According to DFT (PBE), a 2D form of NbSSe has a calculated band-gap energy of 0.0 eV.

According to r2SCAN meta-GGA, TaScO4 [P21, #4] has a calculated band-gap energy of 3.6 eV.

At the HSE06@PBE level, the (010) Al2Ga2P3As surface [Cm, #8] (7.9 Å film) shows a calculated band-gap energy of 2.0 eV.

According to DFT (PBEsol), the (11-20) GaInPSb surface [R3m, #160] (4.2 Å film) has a calculated band-gap energy of 1.5 eV.

At the PBE+D3(BJ) level, the (11-20) LiBSe2 surface [P3m1, #156] (5.3 Å film) shows a calculated band-gap energy of 1.0 eV.

At the DFT-LDA level, CuSnO2 [P4mm] shows a calculated band-gap energy of 0.0 eV.

According to HSE06+D3(BJ), a 2D form of GeAsSe [Pnna, #52] (3 layers) has a calculated band-gap energy of 2.4 eV.

At the DFT (PBEsol) level, Zr3GeO8 [I-42m, #121] shows a calculated band-gap energy of 4.0 eV.

At the PBEsol+D3(BJ) level, BeCl2 [P-3m1, #164] shows a calculated band-gap energy of 5.7 eV.

At the HSE06 hybrid DFT level, the (010) surface of Sc2Sb2SeTe5 [Cm] (6.0 Å film) shows a calculated band-gap energy of 0.9 eV.

According to HSE06@PBE, tetragonal InTlSe2 has a calculated band-gap energy of 1.1 eV. Experimentally, it has a band gap of 1.12 eV (thermal gap from electrical transport).

At the rev-vdW-DF2 level, a sheet of HfZrTiSe6 [R3] (2 layers) (remark: doubtful: so small a gap may close between the k-points) shows a calculated band-gap energy of 0.1 eV.